Calculated properties

| Compound | Space group | Case | Theory | Remark | Atomic volume [Å³ per atom] | experiment |
|---|---|---|---|---|---|---|
| CdHfO3 | R-3 | +1.6% biaxial strain in the (10-10) plane | DFT-HSE06 | - | 13 | - |
| Cu2 In1 Mg4 | R-3m | - | DFT-r2SCAN | - | 19 | - |
| Ba2 Fe1 Lu1 O6 | Fm-3m | - | AM05 | not the ground state | 13 | - |
| As3 K1 Mg4 | R-3m | - | DFT-HSE06 | - | 25 | - |
| Y2SbTe | R-3m | - | DFT-PBEsol | - | 28 | - |
| In2 Ir1 | Fm-3m | - | SevenNet-0 (machine-learned potential) | - | 22 | - |
| AlInN2 | P-4m2 | +3% uniaxial strain along [100] | SOGGA11 | - | 13 | - |
| N2 Nb1 Y1 | R-3m | - | SG4 | - | 12 | - |
| Pb4 S3 Te1 | Amm2 | - | DFT-r2SCAN | - | 29 | - |
| Cl5 Cs2 F1 K1 Pd1 | Cm | - | r2SCAN+SOC | - | 29 | - |
| FrK3Cl4 | Cmmm | - | PET-MAD-S 1.6 (machine-learned potential) | - | 35 | - |
| Au1 Ni5 Sn2 | I4/mmm | - | DFT-r2SCAN | - | 14 | - |
| Al1 Bi1 F6 | R-3 | - | PET-MAD-S 1.6 (machine-learned potential) | doubtful: it relaxed to a cell whose proportions differ from the given one's by over 8% | 14 | - |
| Ag1 Pt1 Y1 | Cmcm | - | DFT-PBEsol | - | 20 | - |
| Mg1 S2 Zn1 | R-3m | - | DFT-r2SCAN | - | 23 | - |
| Ba2 S1 Te1 | P4/mmm | - | DFT-HSE06 | - | 39 | - |
| Hf6PtAl2 | P-62m | at 2 GPa | DFT-PBEsol | - | 19 | - |
| Fe2 Ga2 Si1 | C2/m | - | SevenNet-0 (machine-learned potential) | - | 13 | - |
| zinc-blende ZnSe | F-43m | pressure: 2 GPa | DFT-HSE06 | - | 22 | ZnSe (F-43m) at ambient pressure: volume = 22.55 Å³/atom (diffraction) |
| Au4 Hf1 Mn1 | C2/m | - | optPBE-vdW | - | 18 | - |
| Hg1 Se2 Te3 Zn4 | R3m | -2.4% uniaxial strain parallel to [11-20] | Stillinger-Weber (force field) | - | 27 | - |
| As3 Cu4 Hg4 P1 | I4mm | - | vdW-DF3-opt2 | - | 18 | - |
| Ag2 In1 Mg3 | P4/mmm | - | DFT-PBEsol | - | 19 | - |
| Pb1 Ti5 | P2/m | - | GAM | - | 18 | - |